| Crystal | Space group | System | experimental value | Theory | Remark | Result |
|---|---|---|---|---|---|---|
| gallium aluminum nitride GaAl3N4 | #160 | +2% biaxial strain in the (0001) plane | Al0.75Ga0.25N (alloy, wurtzite, P63mc): band gap = 5.25 eV (film, 300 K, deep-UV photoluminescence) | DFT-HSE06 | - | calculated smallest direct gap 4.294 eV |
| Al-Ga compound AlGa | #166 | on the lattice of MgGa | - | DFT-PBEsol | - | resistivity times mean free path, ρλ (in the basal plane) 6.229 10⁻¹⁶ Ω m² |
| AgZn2 | P-3m1 | on the lattice of PtZn2 | - | PET-OMat-S (machine-learned potential) | without LO-TO splitting | highest zone-center phonon frequency 204 cm-1 |
| GaAl3P2As2 | #25 | - | - | DFT-r2SCAN | - | lowest optical phonon at the zone centre (negative if imaginary) 89.43 cm⁻¹; mean lattice thermal conductivity at 300 K 41.42 W/(m K); mean lattice thermal conductivity at 300 K with a single isotope of each element 41.90 W/(m K) |
| lithium lanthanum arsenide Li3LaAs2 | #164 | - | - | LC-ωPBE | - | calculated band gap 4.87 eV |
| RbCsSc2Se4 | P-6m2 | - | - | DFT (LDA) | - | calculated band gap 1.32 eV |
| titanium vanadium nickel silicide TiVNi2Si4 | #123 | - | - | TASK | - | net magnetic moment 0.16 μB/atom |
| Ta-Ni-Al compound Ta2NiAl3 | #194 | - | - | DFT (LDA) | - | volume 14.2 Å³/atom |
| rubidium calcium magnesium arsenide Rb2CaMgAs2 | #115 | - | - | DFT-HSE06 | doubtful: it includes the strain energy of another functional's geometry | formation energy -0.84 eV/atom |
| Ru-Cu-Al compound RuCuAl4 | #156 | - | - | DFT-PBEsol | - | lowest optical phonon at the zone centre (negative if imaginary) 72.30 cm⁻¹ |
| Ra2Zn4AsP3 | #38 | - | - | DFT-r2SCAN | - | calculated band gap 0.25 eV |
| molybdenum tungsten oxide Mo3WO12 | #8 | at 4 GPa | - | DFT-r2SCAN | - | lattice constant a 10.63 Å; lattice constant b 10.62 Å; lattice constant c 3.885 Å; density 5.030 g/cm³; mean distance to the nearest neighbour 1.754 Å; shortest distance from Mo to its first shell of neighbours 1.723 Å |
| scandium(III) selenide (Sc2Se3) | #12 | - | Sc2Se3 (Fddd): band gap = 2.13 eV | DFT-HSE06 | - | calculated band gap 1.57 eV |
| magnesium tin bromide MgSnBr6 | #148 | - | - | DFT-r2SCAN | - | lowest optical phonon at the zone centre (negative if imaginary) 55.55 cm⁻¹; mean electronic relative permittivity 4.447; long-wavelength refractive index (mean over directions) 2.109 |
| La-Zn-Ga compound LaZnGa | #44 | - | - | PET-OMat-S (machine-learned potential) | - | shear modulus (Hill average) 37.55 GPa; Young's modulus (Hill average) 90.79 GPa; Poisson's ratio (Hill average) 0.209; longitudinal speed of sound in a polycrystal 3.920 km/s; transverse speed of sound in a polycrystal 2.378 km/s; elastic Debye temperature 275.7 K |
| WGeSi | #65 | - | - | PET-OMat-S (machine-learned potential) | - | formation energy -0.10 eV/atom |
| YScAg2 | Fm-3m | - | - | DFT-HSE06 | - | elastic constant C44 29.24 GPa; Poisson's ratio (Hill average) 0.350; longitudinal speed of sound in a polycrystal 4.050 km/s; transverse speed of sound in a polycrystal 1.947 km/s; elastic Debye temperature 231.6 K |
| gold chromium oxide Au2CrO2 | #164 | - | - | DFT-r2SCAN | - | spin polarisation near the Fermi level 85.66 %; largest spin moment on one atom 2.414 μB |
| VCo3 | Pm-3m | - | - | optB86b-vdW | - | density of states within about 0.4 eV of the Fermi level 0.995 states/eV per atom |
| cesium tetrabromopalladate(II) (Cs2PdBr4) | #139 | on the lattice of Rb2PdBr4 | - | DFT-r2SCAN | - | mean distance to the nearest neighbour 2.765 Å; mean distance from the Cs site to its 8 nearest neighbours 3.536 Å |
| TiIrCu | Cmcm | at 5 GPa | - | DFT-PBEsol | - | lattice constant a 2.962 Å; lattice constant b 12.97 Å; lattice constant c 4.191 Å; density 12.53 g/cm³; mean distance to the nearest neighbour 2.579 Å; shortest distance from Cu to its first shell of neighbours 2.575 Å |
| MgGe2I6 | C2/m | - | - | rVV10 | - | formation energy -0.95 eV/atom |
| Sr2RuRhFe2Si4 | C222 | - | - | MACE-MPA-0 (machine-learned potential) | - | bulk modulus 79 GPa |
| chalcopyrite copper indium sulfide | #122 | - | band gap = 1.5 eV (optical absorption and thermoreflectance) | TASK | - | calculated band gap 0.87 eV |
| Sn3Se4Te2 | P3m1 | at 1 GPa | - | r2SCAN+D3(BJ) | without LO-TO splitting | highest zone-center phonon frequency 244 cm-1 |
| potassium actinium lanthanum oxide K2AcLaO4 | #10 | - | - | DFT-PBEsol | without LO-TO splitting | highest zone-center phonon frequency 449 cm-1 |
| Ni-Au compound Ni4Au | #166 | at 6 GPa | - | EAM (force field) | - | volume 11.9 Å³/atom |
| tantalum molybdenum silicide TaMoSi | #46 | - | - | DFT-r2SCAN | - | phonon-limited resistivity at 300 K 59.8 μΩ cm |
| PbB2ZrSO5 | P1 | - | - | DFT-PBEsol | - | static dielectric constant 19.4 |
| Zr2PdSi2 | Immm | - | - | AM05 | - | density of states within about 0.2 eV of the Fermi level 0.633 states/eV per atom |
| Pt-Cu compound Pt2Cu3 | #166 | - | - | DFT-HSE06 | without LO-TO splitting | highest zone-center phonon frequency 231 cm-1 |
| potassium thallium chloride K2TlCl3 | #71 | - | - | DFT-PBEsol | - | mean electron effective mass 0.58 m_e |